First-principles data

ZrPN3 in Amm2, orthorhombic
functional: GW (G0W0 from PBEsol)
calculated band gap: 1.71 eV

MgCdZn2S4 in Amm2, orthorhombic, +1.2% biaxial strain in the (010) plane
functional: DFT (PBEsol)
conduction-band effective mass: 0.17 m0

CdHgTe2 in P3m1, trigonal
functional: r2SCAN meta-GGA
wavenumber of the lowest-lying optical phonon at the Brillouin zone centre (negative if imaginary): 22.08 cm^-1

In2GaAlN4 in Pm, monoclinic
functional: GLLB-SC
calculated direct band gap: 1.572 eV

ScInSn2Al2O8 in Pm, at 3 GPa
functional: DFT (PBE)
remark: doubtful
conduction-band effective mass: 0.70 m0

MoS2, sheet
functional: LAK
electron affinity: 4.18 eV

BaS2 in C2/c, monoclinic, +3% biaxial strain in the (001) plane, other dimensions held
functional: DFT (PBEsol)
average nearest-neighbor distance: 2.465 Å
shortest Ba–neighbor distance in the first coordination shell: 3.159 Å
longest Ba–X distance (X = first-shell neighbor): 3.269 Å

Cu2InGaO4 in P-6m2, +0.75% uniaxial strain along [0001]
functional: r2SCAN+D4
mean atomic volume: 12.2 Å³/atom

ZrSnTe4, two-dimensional crystal
functional: r2SCAN meta-GGA
WF: 5.38 eV

HfW3Mo2N6 in P-3m1, trigonal, -2% biaxial strain in the (0001) plane
functional: MACE-MPA-0 (machine-learned potential)
mean atomic volume: 10.0 Å³/atom

ZnO, sheet, +1.5% biaxial strain in its plane
functional: DFT (PBEsol)
electron affinity: 3.70 eV

ScGaO3 in R3c, rhombohedral
functional: r2SCAN meta-GGA
calculated band gap: 4.60 eV

CsRbGe2Cl6 in Pm, monoclinic, +1.6% uniaxial strain along [100]
functional: revPBE+D3(BJ)
remark: doubtful
hole eff. mass (directional harmonic avg.): 2.432 m0

Mg4As2Te in P-6m2, hexagonal
functional: DFT (PBEsol)
D_calc: 3.027 g cm⁻³
average nearest-neighbor distance: 2.584 Å
cell length a: 4.622 Å
c: 11.11 Å
average of the 5 shortest interatomic distances from the Te site: 2.778 Å

BaGa2Si2O8 in P-3
functional: DFT (PBE)
remark: doubtful
hole eff. mass (directional harmonic avg.): 8.001 m0

AgScSe2 in P4/mmm, tetragonal
functional: DFT-LDA
calculated band gap: 0.00 eV

Li4Au2PbSn in R3m, rhombohedral
functional: MACE-MPA-0 (machine-learned potential)
mean atomic volume: 18.1 Å³/atom

Ru5CuAl6 in Cmmm, orthorhombic, -2.4% uniaxial strain along [001]
functional: DFT (PBEsol)
mean atomic volume: 13.0 Å³/atom

lithiophilite (LiMnPO4), -1.2% biaxial strain in the (001) plane
functional: DFT (PBE)
magnetic moment: 0.71 μB per atom

wurtzite ZnS in P63mc, hexagonal
functional: HSE06@PBE
calculated direct band gap: 3.379 eV
expt.: band gap = 3.91 eV (2H, 2 K, gap at Gamma)

BeCd4Zn3Se8 in Pm, monoclinic
functional: DFT-LDA
average distance from the Se site to its first coordination shell: 2.475 Å

EuSnNAs in P3m1, trigonal
functional: DFT (PBE)
cell length a: 3.691 Å
c: 7.749 Å
D_calc: 6.532 g cm⁻³
average nearest-neighbor distance: 2.370 Å

K2BaGeO4 in I-4, tetragonal
functional: DFT (PBEsol)
calculated band gap: 2.84 eV

NaGdO2 in I41/amd, tetragonal, +2% biaxial strain in the (001) plane
functional: PET-OMat-S (machine-learned potential)
strain-induced change in total energy: 6.763 meV atom⁻¹
direction-averaged in-plane stress σip (positive for tension): 3.682 GPa

NaLaTiNbO6 in F-43m, cubic
functional: DFT (PBEsol)
formation energy per atom: -2.96 eV atom⁻¹

HfZrGe2O8 in I-4, tetragonal
functional: MACE-MPA-0 (machine-learned potential)
polycrystalline shear modulus in the Voigt-Reuss-Hill approximation: 90.44 GPa
aggregate Young's modulus Y (VRH): 237.3 GPa
C11: 388.7 GPa
C12: 148.1 GPa
C13: 135.1 GPa
C33: 297.2 GPa

Mo2Ag2Cu in I4mm, tetragonal
functional: DFT (PBEsol)
remark: doubtful: it includes the strain energy of another functional's geometry
formation energy per atom: 0.42 eV atom⁻¹

NaPdPSe4 in I4/mcm, tetragonal
functional: PET-OMAD-S (machine-learned potential)
C44: 5.39 GPa

Na9Sn4 in Cmcm, +1.5% shear strain between [010] and [001]
functional: DFT (PBE)
average nearest-neighbor distance: 3.158 Å
shortest Sn–neighbor distance in the first coordination shell: 2.847 Å
longest Sn–X distance (X = first-shell neighbor): 3.382 Å

SnS in Fm-3m, cubic, on the lattice of PbS
functional: DFT (PBEsol)
bulk modulus K: 44 GPa
expt.: SnS (Pnma): bulk modulus = 36.6 GPa (synchrotron powder XRD under pressure)

TiGeSiO6 in P2, monoclinic, -3% biaxial strain in the (001) plane
functional: rigid-ion Morse (force field)
strain-induced change in total energy: 13.92 meV atom⁻¹
direction-averaged in-plane stress σip (positive for tension): -4.472 GPa

21R-SiC in R3m, +4.5% uniaxial strain along [1-100]
functional: GFN1-xTB (tight binding)
hole eff. mass (directional harmonic avg.): 0.850 m0
expt.: unstrained SiC (phase not stated): hole mass = 1 m_e